Computed values

formula	space group	case	functional	remark	result	experimental value
Ga3Al3PSb5	P3m1	neutral aluminum vacancy (site 2 of 3), 36-atom cell, chemical potentials of the pure elements	DFT-LDA	doubtful	formation energy E_f 1.87 eV	-
ScTaGa2As2 (1 1 0) surface	F222	4.4 Å slab	revPBE	-	work function φ 4.03 eV	-
HfTiC (0 1 0) surface	Cmmm	3.8 Å slab	r²SCAN	-	electronic DOS in a window of about ±0.2 eV centered on the Fermi energy 1.104 states/eV per atom	-
TiWTaC3	Imm2	neutral carbon vacancy (site 3 of 3), 30-atom cell, chemical potentials of the pure elements	GGA-PBE	doubtful: it includes the strain energy of another functional's geometry	formation energy E_f 0.04 eV	-
NbP2	C2/m	(100) surface, 3.9 Å film	GGA-PBEsol	-	work function φ 4.02 eV	-
Li2NbBiO6	R-3	(11-20) surface, 5.2 Å film	r²SCAN	-	theoretical smallest direct gap 1.742 eV	-
CaMg3Se4	Pm-3m	-	GGA-PBEsol	-	incompressibility 61 GPa	-
Hf4CN3	Pm-3m	neutral hafnium vacancy (next to 6 N), 32-atom cell, chemical potentials of the pure elements	MACE-MPA-0 (machine-learned potential)	-	formation energy E_f 2.08 eV	-
Cd2V2O7	C2/m	(110) surface, 5.5 Å film	PBE0	-	theoretical smallest direct gap 4.919 eV	-
IrCo2Ni	P21/m	(100) surface, 10.3 Å film	PET-OMat-S (machine-learned potential)	-	E_surf 2.53 J m⁻²	-
SnSi3	P-4m2	In substituting for Sn, 10% In	DFT-LDA	-	length of lattice vector a 3.989 Å; cell length c 5.717 Å; average distance from the dopant site to its 4 nearest neighbors 2.525 Å; ΔV/V (per-atom volumes) -0.080 %	-
Zn2SiO4	Pbam	(010) surface, 4.7 Å film	PBE0	-	ionisation energy 6.39 eV	-
BN	P-6m2	two-dimensional (2D) nanosheet, layer count 1	rev-vdW-DF2	-	theoretical smallest direct gap 4.690 eV	BN (hexagonal (h-BN), P63/mmc): smallest direct gap 6.4 eV (film, 300 K, photocurrent spectroscopy)
LiNbO3-type LiTaO3 (11-20) surface	-	7.7 Å slab	SevenNet-0+D3(BJ) (machine-learned potential)	-	E_surf 1.56 J m⁻²	-
ordered Mg0.5Cd0.5Se (1 1 0) surface	I-42d	12.7 Å slab	GGA-PBE	-	CBM depth below vacuum 4.11 eV	-
GeTiO4 (1 0 0) surface	Cmmm	12.8 Å slab	GGA-PBEsol	-	average nearest-neighbor distance 1.852 Å; separation of the film's two opposite outermost atomic planes 12.24 Å; minimum interatomic distance 1.796 Å	-